Computed values

Calculations on tetragonal SrBaHfZrO$_6$ (#123) (2 + 2 superlattice) with r²SCAN yield an atomic volume of 14 Å³/atom.
With SevenNet-0 (machine-learned potential), we obtain for trigonal CrSiMo$_2$N$_4$ (#164) (2 + 2 superlattice) an atomic volume of 9 Å³/atom.
With MACE-MPA-0 (machine-learned potential), we obtain for Li4Cu2GeSb (P-4m2) (1 + 1 superlattice) an atomic volume of 15 Å³/atom.
With PBE, we obtain for tetragonal Zn4SSeTe2 (P4mm) an atomic volume of 22 Å³/atom.
With PBE, we obtain for hcp Ni (P63/mmc) an atomic volume of 11 Å³/atom. Experiment gives Ni (Fm-3m) a volume of 10.94 Å³/atom (293 K, diffraction).
With PBEsol, we obtain for anti-ThCr2Si2-type La$_2$BiO$_2$ an atomic volume of 23 Å³/atom.
Calculations on tetragonal BaSrZr$_2$O$_6$ (#123) with rigid-ion Morse (force field) yield an atomic volume of 15 Å³/atom.
Calculations on monoclinic Ba$_2$F$_2$BrCl (#11) (2 + 2 superlattice) with PBEsol yield an atomic volume of 23 Å³/atom.